Simulation summary

B2 CuTi (Pm-3m) was studied in LDA (remark: doubtful: it includes the strain energy of another functional's geometry), where its E<sub>f</sub> equals -0.04 eV atom⁻¹. Measurements on CuTi (P4/nmm) find a formation enthalpy of -0.115 eV/atom (powder, calorimetry). Cs2SeCl2Br4 (I4/mmm) was studied in GGA-PBEsol, where its E<sub>f</sub> equals -1.19 eV atom⁻¹. Within LAK, monoclinic CdO<sub>4</sub>Zn<sub>3</sub> (#8) (remark: doubtful: it includes the strain energy of another functional's geometry) is found to have an E<sub>f</sub> of -1.65 eV atom⁻¹. rhombohedral Se<sub>2</sub>SnTe<sub>2</sub>Zn<sub>3</sub> (#160) was studied in GGA-PBEsol, where its E<sub>f</sub> equals -0.29 eV atom⁻¹. orthorhombic Cs<sub>3</sub>RbSe<sub>2</sub> (#69) was studied in r²SCAN, where its E<sub>f</sub> equals -1.28 eV atom⁻¹. Within GGA-PBEsol, cubic Cs<sub>2</sub>F<sub>6</sub>Ge (#225) is found to have an E<sub>f</sub> of -2.82 eV atom⁻¹. tetragonal CuNi<sub>4</sub>SbSn<sub>2</sub> (#139) was studied in HSE06, where its E<sub>f</sub> equals 0.16 eV atom⁻¹. triclinic Ag<sub>3</sub>BrCl<sub>2</sub>Te<sub>6</sub> (#1) was studied in LDA (remark: doubtful: it includes the strain energy of another functional's geometry), where its E<sub>f</sub> equals -0.20 eV atom⁻¹. hexagonal Bi<sub>2</sub>CaHfO<sub>6</sub> (#187) was studied in LDA, where its E<sub>f</sub> equals -2.30 eV atom⁻¹. Within PET-OMat-S (machine-learned potential), tetragonal Ir<sub>4</sub>Mg<sub>3</sub>Nb (#139) is found to have an E<sub>f</sub> of -0.46 eV atom⁻¹. trigonal GeO<sub>6</sub>PbTe (#149) was studied in r²SCAN, where its E<sub>f</sub> equals -1.50 eV atom⁻¹. Within HSE06+D3(BJ), trigonal Mo<sub>3</sub>NbSe<sub>5</sub>Te<sub>3</sub> (#156) (remark: doubtful: it includes the strain energy of another functional's geometry) is found to have an E<sub>f</sub> of -0.59 eV atom⁻¹.